orthorhombic Rb2OsCl3Br3 in Fmm2 by DFT (PBE) => electronic density of states near the Fermi level (within about 0.2 eV) 0.571 states/eV per atom, spin polarization around the Fermi energy -99.87 %, largest local magnetic moment (spin contribution) 1.468 μ_B
cubic ThNi2 in Fd-3m, in the unit cell of ThIr2 by DFT (r2SCAN) => electronic density of states near the Fermi level (within about 0.2 eV) 1.270 states/eV per atom, largest local magnetic moment (spin contribution) 0.000 μ_B
cubic Ni in Fd-3m by DFT (r2SCAN) => electronic density of states near the Fermi level (within about 0.2 eV) 1.174 states/eV per atom, spin polarization around the Fermi energy -73.59 %, largest local magnetic moment (spin contribution) 0.886 μ_B; vs expt.: Ni (Fm-3m): ordered moment 0.6 μB (for Ni, reduced to saturation at 0 K)
B1 VC by r2SCAN+rVV10 => electronic density of states near the Fermi level (within about 0.2 eV) 0.535 states/eV per atom, Fermi-surface average of vF 4.917 10⁵ m/s, isotropically averaged Drude plasma energy 6.339 eV, orientationally averaged ρλ figure of merit 6.357 10⁻¹⁶ Ω m²